crystal	symmetry	theory	estimated Eem (Ce³⁺, 5d→4f) [eV]
YF3	P63/m	an estimate of Ce³⁺'s light (PBEsol ΔSCF and a learned potential's force constants, scaled to measurement)	5.15
CaSiN2	I-42d	an estimate of Ce³⁺'s light (PBEsol ΔSCF and a learned potential's force constants, scaled to measurement)	2.38
Ca2P2S6	P21/c	an estimate of Ce³⁺'s light (PBEsol ΔSCF and a learned potential's force constants, scaled to measurement)	2.62
YSBr	Pmmn	an estimate of Ce³⁺'s light (PBEsol ΔSCF and a learned potential's force constants, scaled to measurement)	2.82